First-principles data

HSE06@PBE run on BaLa₂ZrO₆ [P2₁/c], (001) surface, 6.0 Å thick film finished: E_vac − E_VBM = 5.88 eV
HSE06@PBE run on LaY₂LuO₆ [P3m1] finished: theoretical E_g = 5.99 eV
HSE06@PBE run on Cs2Sn2Cl3Br3 [Amm2] finished: theoretical E_g = 1.70 eV [experiment: CsSnCl1.5Br1.5 (alloy, Pm-3m): band gap 2.26 eV (diffuse reflectance)]
RPBE run on LuYIr₆B₂C₂ [P6̄m2] finished: heat of formation = -0.29 eV atom⁻¹
DFT-r2SCAN run on ZrTi₃N₄ [Pm3̄m], Mo dopant on a Zr site, substitution level 1/4 finished: energy of substitution = 2.77 eV
DFT-PBEsol run on MgZn₅S₃Se₃ [P3m1] finished: a-axis lattice constant = 3.920 angstrom, lattice parameter c = 19.25 angstrom
DFT-PBE run on LiMgVO₄ [Cmcm], N dopant on an O site (4-fold site), substitution level 1/16 finished: a-axis lattice constant = 5.722 angstrom, unit cell dimension b = 8.688 angstrom, lattice parameter c = 6.297 angstrom, average distance from the dopant site to its nearest neighbor = 1.809 angstrom, volume change per atom = 1.185 %
PBE0@PBE run on beta-Si₃N₄, (0001) surface, 4.4 Å thick film finished: theoretical smallest direct gap = 3.443 eV [experiment: bulk Si3N4 (Fd-3m): band gap 5.05 eV]
DFT-PBEsol run on ZrTiSi₄ [Amm2], (010) surface, 3.6 Å thick film finished: work function φ = 4.35 eV
DFT-PBE run on MgSn2O3 [P21/m], (010) surface, 4.0 Å film finished: CBM depth below vacuum = 2.40 eV
DFT-r2SCAN run on Bi2FeRuO6 [R3] finished: net magnetic moment μ = 0.49 μB/atom
DFT-PBEsol run on GaAl₄As₃Sb₂ [Cm], Sn dopant on a Sb site (site 1 of 2), substitution level 1/6 (remark: doubtful: the moment doesn't fit the electron count, so bands are partly filled on this k-mesh) finished: total spin moment m_s of the cell = 0.514 μB, largest on-site spin moment = 0.065 μB
DFT (LDA) run on Pb₆Sn₄SeS₃Te₆ [C2] (remark: doubtful: the cell and its end members may not have kept one structure) finished: ΔE_mix vs. Imm2 Pb₃Sn₂Se₂Te₃ and Imm2 Pb₃Sn₂S₂Te₃ = 0.645 meV atom⁻¹
DFT-PBE run on LaPtIn [P6̄2m], (101̄0) surface, 13.4 Å thick film finished: work function φ = 2.93 eV
DFT (LDA) run on InGaS2 [R3m], sheet, 2 layers finished: conduction-band effective mass = 0.20 m0
DFT-PBEsol run on Ba3CdF8 [Pm], K substituting for Ba (site 1 of 3), 1 in 6 finished: energy of substitution = 6.09 eV